Computed values

Crystal & Symmetry & Case & Method & Remark & Result & experiment \\
\hline
orthorhombic intermetallic Fe$_5$Co$_3$ & Cmmm & - & SevenNet-0 (machine-learned potential) & - & formation energy -0.1 eV/atom & - \\
trigonal calcium magnesium arsenide CaMg$_2$As$_2$ & P$\bar{3}$m1 & ε$_{biax}$ = +1.6% in the (0001) plane & PET-OMat-S+D3(BJ) (machine-learned potential) & - & lowest optical phonon at the zone centre (negative if imaginary) 110.2 cm⁻¹ & - \\
tetragonal gold (Au) & I4/mmm & - & r²SCAN & - & density of states within about 0.2 eV of the Fermi level 0.268 states/eV per atom; mean Fermi velocity 14.61 10⁵ m/s; elastic constant C11 138.7 GPa; elastic constant C12 143.7 GPa; elastic constant C13 143.8 GPa; elastic constant C33 215.4 GPa & - \\
SrFeO2 & P4/mmm & no spin & PBE & - & density of states within about 0.4 eV of the Fermi level 1.074 states/eV per atom; energy relative to the ferromagnetic start 758.6 meV per Fe atom & - \\
trigonal PbSiC$_2$ & P3m1 & at the lattice parameters of SnSiC$_2$ & HSE06@PBE & - & calculated smallest direct gap 2.013 eV & - \\
trigonal indium gallium aluminum phosphide InGaAlP$_3$ & P3m1 & ε$_{biax}$ = -1% in the (0001) plane & PBEsol & - & energy relative to the unstrained cell 2.311 meV/atom; mean in-plane stress, positive in tension -1.712 GPa & - \\
Sn2HfTiO6 & Fm-3m & - & PET-OMAD-S (machine-learned potential) & - & volume 13 Å³/atom & - \\
WC-type niobium nitride & P$\bar{6}$m2 & ε$_{biax}$ = +2% in the (0001) plane & PBE & - & volume 11 Å³/atom & unstrained NbN (P-6m2): volume = 10.44 Å³/atom (diffraction) \\
ScGe2SbS5 & - & sheet & PBEsol & doubtful & ionization energy 6.5 eV & - \\
orthorhombic HfNbSiGe & Pmm2 & at the lattice parameters of TiNbSiGe & PBE & - & density of states within about 0.2 eV of the Fermi level 0.455 states/eV per atom & - \\
cubic cesium rubidium oxide CsRbO & F$\bar{4}$3m & ε$_{biax}$ = -1.5% in the (001) plane & r²SCAN & - & volume 28 Å³/atom & - \\
tetragonal niobium nickel phosphide Nb$_4$Ni$_3$P$_8$ & P$\bar{4}$m2 & - & PBEsol & doubtful: it includes the strain energy of another functional's geometry & formation energy -0.7 eV/atom & - \\